## AgPd2Zn (Fm-3m), started as I4/mmm
RPA@r2SCAN results
total energy with respect to the Fm-3m structure: -0.53 meV atom⁻¹

## XeC2O4F2 (C2/m), at 1 GPa
v2-sregTM results
conduction-band effective mass: 2.17 m_0

## D019 Fe3Ge, +2.4% strain along the [0001] axis, no transverse cell relaxation
LDA results
magnetization M: 1.51 μB/atom
measured: unstrained Fe3Ge (hexagonal DO19, P63/mmc): saturation moment per atom = 1.637 μB (5 K, VSM magnetometry)

## Hf3Pt2PdAl3 (P-62m, hexagonal)
PBEsol results
remark: without LO-TO splitting
maximum zone-center phonon frequency (no LO-TO splitting): 321 cm⁻¹

## KPN2 (Fd-3m, cubic)
PET-MAD-S 1.6+D3(BJ) (machine-learned potential) results
volume: 12.6 Å³ per atom

## Hf2TiSiC4 (P3m1, trigonal), ordering with P3m1 symmetry, 30% of pairs unlike
LDA results
conduction-band effective mass: 0.62 m_0

## Sr2BiNbO6 (C2/m, monoclinic)
r2SCAN results
formation enthalpy: -2.73 eV per atom

## C18H4Cl4N4S4 (P-1, triclinic), at a pressure of 1.5 GPa
r2SCAN+D3(BJ) results
volume: 12.4 Å³ per atom
measured: C18H4Cl4N4S4 (P-1) at ambient pressure: volume = 13.47 Å³/atom (93 K, diffraction)

## InAl4BAs6 (Cm, monoclinic)
r2SCAN results
harmonic average of the effective mass of holes over crystal directions: 0.212 m_0
median optical transition energy E_med: 4.636 eV

## ScMnC2 (P4/nmm, tetragonal)
WC results
DOS within ~0.2 eV of EF: 0.574 states/eV per atom
spin polarization near EF: 8.87 %
largest local magnetic moment (spin contribution): 0.999 Bohr magnetons

## In2CuMnS4 (Amm2, orthorhombic)
r2SCAN results
magnetization M: 0.55 μB/atom

## C7H5NO5 (P-1, triclinic), (001) biaxial strain, ε = -0.75%
r2SCANh results
computed bandgap energy: 3.42 eV

## MoNi7 (P-6m2, hexagonal)
SevenNet-l3i5 (machine-learned potential) results
K0: 223 GPa

## Li3PSSe3 (Cm, monoclinic)
PBEsol results
computed bandgap energy: 2.01 eV

## TaMnIrNi (Pmmm, orthorhombic)
HSE03 results
computed bandgap energy: 0.00 eV

## ordered Sn0.5Ge0.5 (C2/m, monoclinic), (010) biaxial strain, ε = -3.6%
r2SCAN results
lattice parameter a: 5.991 Å
lattice constant b: 5.670 Å
lattice parameter c: 5.954 Å
ρ: 7.299 g/cm³
mean distance to the closest neighbouring atom: 2.686 Å
minimum first-shell distance around Ge: 2.540 Å

## In2Al4As5Bi (P3m1, trigonal), (0001) biaxial strain, ε = -1.5%
OFR2 results
volume: 25.2 Å³ per atom

## ordered SnSe0.5Te0.5, two-dimensional (2D) nanosheet, in-plane εxx = εyy = -2.4%
GW (G0W0 from r2SCAN) results
computed minimum vertical band gap: 0.641 eV

## BaFeCoP2 (C2, monoclinic)
BEEF-vdW results
remark: doubtful: it includes the strain energy of another functional's geometry
total energy with respect to the I-4m2-ordered phase: 3.318 meV atom⁻¹

## TiCr2S6 (C2/m, monoclinic)
TASK results
DOS within ~0.2 eV of EF: 0.386 states/eV per atom
spin polarization near EF: 55.81 %
largest local magnetic moment (spin contribution): 3.017 Bohr magnetons

## MoCo3Si4 (R3)
MACE-MPA-0 (machine-learned potential) results
K0: 204 GPa

## CdAl4Sb4S (R3m, rhombohedral)
SevenNet-0 (machine-learned potential) results
lowest ω_opt(Γ) (< 0 if imaginary): 29.49 cm⁻¹

## delafossite AgAlO2 (R-3m), +1.5% uniaxial strain along [11-20]
r2SCAN results
median optical transition energy E_med: 5.380 eV
elastic strain energy: 2.052 meV atom⁻¹
applied uniaxial stress (σ > 0 for tension): 4.131 GPa

## LaSc3Co4Ge2Si2 (I4mm, tetragonal), (001) biaxial strain, ε = -2%
r2SCAN results
lattice parameter a: 5.341 Å
lattice parameter c: 14.06 Å
ρ: 5.885 g/cm³
mean distance to the closest neighbouring atom: 2.460 Å
minimum first-shell distance around Si: 2.276 Å
longest Si–neighbour distance in the first coordination sphere: 2.290 Å